DFT results

Sc2AlN3 in C2/m, no. 12
functional: GGA-PBE
volume: 11 Å³/atom

sulphur in Cmmm, no. 65
functional: GGA-PBE
volume: 17 Å³/atom
expt.: S (Fddd): volume = 25.32 Å³/atom (diffraction)

cubic BaSnO3 in Pm-3m
functional: GGA-PBEsol
volume: 14 Å³/atom
expt.: volume = 13.87 Å³/atom (diffraction)

CaPbMg4S6O24 in P-3, no. 147
functional: GGA-PBE
volume: 13 Å³/atom

Zn2In2S5 in P6_3mc, no. 186
functional: PET-OMAD-S+D3(BJ) (machine-learned potential)
volume: 21 Å³/atom
expt.: Zn2In2S5 (R3m): volume = 22.00 Å³/atom (diffraction)

ordered In1.5Ga0.5O3 in R3, no. 146
functional: MACE-MPA-0+D3(BJ) (machine-learned potential)
volume: 12 Å³/atom

In3Cu5O4 in P2, no. 3
functional: GGA-PBE
volume: 17 Å³/atom

YRe2GeC in Cmcm, no. 63
functional: GGA-PBE
volume: 16 Å³/atom

Ge8S4TeSe3 in Cm
functional: DFT-LDA
volume: 21 Å³/atom

C54 titanium digermanide in Fddd, no. 70
functional: GGA-PBEsol
volume: 16 Å³/atom
expt.: volume = 15.97 Å³/atom (diffraction)

ordered LiZn0.75Cd0.25As in P-43m, no. 215
functional: GGA-PBE
volume: 19 Å³/atom

Pd4Ni2Ge3 in Amm2, no. 38
functional: r2SCAN meta-GGA
volume: 14 Å³/atom